Simulation summary

ordered BaSn0.5Ge0.5 [#38]
functional: GGA-PBEsol
remark: without LO-TO splitting
highest-frequency Γ mode without LO–TO splitting: 165 cm⁻¹

AuAlTe2 [#122]
functional: LAK
enthalpy of formation: -0.36 eV per atom

CuCrO2 (cuprous chromite) [#63], at 1.5 GPa
functional: GGA-PBEsol
volume: 10.3 Å³/atom
experiment: CuCrO2 (R-3m) at ambient pressure: volume 10.91 Å³/atom (diffraction)

NaLa2TaS4O2 [#1]
functional: r²SCAN+D3(BJ)-ATM
remark: doubtful: it includes the strain energy of another functional's geometry
excess enthalpy over a mechanical mixture of R3 NaLa2TaO6 and R3 NaLa2TaS6: -56.48 meV atom⁻¹

MgPd5 [#189]
functional: HSE
electronic density of states near the Fermi level (within about 0.2 eV): 0.757 states/eV per atom

V4SiTe8 [#216]
functional: GGA-PBEsol
lattice parameter a: 10.74 Å
calculated density: 6.714 g/cm³
avg. NN distance r_NN: 2.584 Å

Ga2AlNSb2 [#156]
functional: DFT-LDA
electronic density of states near the Fermi level (within about 0.2 eV): 0.220 states/eV per atom

Ba3P2O8 [#166]
functional: r²SCAN
lattice parameter a: 5.613 Å
lattice parameter c: 21.06 Å
calculated density: 5.218 g/cm³
avg. NN distance r_NN: 1.808 Å
shortest P–neighbor distance in the first coordination shell: 1.537 Å
longest center-to-vertex distance in the P coordination polyhedron: 1.552 Å
experiment: a = 5.604, c = 21 Å (diffraction), density 5.25 g/cm³

Mn2Fe2N [#123]
functional: MS-B86bl
calculated E_gap: 0.00 eV

NbRu2Cu [#123]
functional: HSE
electronic density of states near the Fermi level (within about 0.2 eV): 0.620 states/eV per atom
average electron speed at the Fermi level: 4.754 10⁵ m/s

Mo4AlPt3 [#38]
functional: GGA-PBEsol
incompressibility: 268 GPa

Ca2SrI6 [#189]
functional: GGA-PBEsol
electron effective mass: 0.53 m_e

CaAg2Sn3 [#191]
functional: PBEsol+SOC
electronic density of states near the Fermi level (within about 0.2 eV): 0.406 states/eV per atom

ordered SrSi0.5Ge0.5O3 [#4]
functional: GW (G0W0 from HSE06)
calculated E_gap: 7.01 eV

CrPdFe3Ni [#160]
functional: r²SCAN
total magnetic moment per atom: 2.26 μB per atom

Ga8NP7 [#115]
functional: PET-OMat-S (machine-learned potential)
volume: 19.5 Å³/atom

ordered Mg0.75Cd0.25O [#187]
functional: HSE
volume: 12.4 Å³/atom

Zr2CN4 [#164]
functional: HSE
calculated smallest valence-to-conduction band gap at the same k-point: 3.397 eV

InSbSeTe2 [#12]
functional: rVV10
volume: 31.5 Å³/atom

Y2Co2Te [#187]
functional: MACE-MPA-0 (machine-learned potential)
elastic tensor component C44: 35.07 GPa
Hill-averaged Poisson ratio: 0.310
polycrystalline P-wave velocity: 4.378 km/s
v_t (polycrystal): 2.299 km/s
θ_D from the mean sound velocity: 271.5 K

ordered Ca2MgSb1.5As0.5 [#8], on the lattice of Sr4Mg2Sb3As
functional: GGA-PBEsol
remark: doubtful
ε_∞ (isotropic average): 10.27
long-wavelength index of refraction (isotropic average): 3.204

ordered In0.25Ga0.5Al0.25As [#111]
functional: DD-RSH-CAM
calculated smallest valence-to-conduction band gap at the same k-point: 1.344 eV

RaPdCl6 [#166]
functional: LAK
remark: doubtful
electron effective mass: 0.60 m_e

VClBr3 [Pmn21], at 1 GPa
functional: r²SCAN+rVV10
volume: 29.3 Å³/atom

N (nitrogen) [#20], at 3 GPa
functional: HSE06+D3
remark: without LO-TO splitting
highest-frequency Γ mode without LO–TO splitting: 2565 cm⁻¹
experiment: N2 (Pa-3) at ambient pressure: highest zone-centre phonon 2328 cm⁻¹ (Raman)

Zn2ScNO2 [#36], on the lattice of Zn2GaNO2
functional: MACE-MPA-0 (machine-learned potential)
remark: without LO-TO splitting
highest-frequency Γ mode without LO–TO splitting: 620 cm⁻¹

K2ThI5Br [Cm]
functional: HSE06+D3(BJ)
calculated E_gap: 4.17 eV

B4P3N [#44], +2% biaxial strain in the (010) plane
functional: GW (G0W0 from HSE06)
calculated E_gap: 1.17 eV

ordered PbS0.5Se0.25Te0.25 [#119]
functional: GGA-PBEsol
enthalpy of formation: -0.47 eV per atom

Zr6HfAl [#187]
functional: WC
calculated E_gap: 0.00 eV

Ta2O5 [Cmmm]
functional: PET-OMAD-S (machine-learned potential)
volume: 13.8 Å³/atom
experiment: Ta2O5 (Pmmm): volume 12.73 Å³/atom (diffraction)

AgAuAl2O4 [#187], at 10 GPa
functional: r²SCAN
remark: without LO-TO splitting
highest-frequency Γ mode without LO–TO splitting: 843 cm⁻¹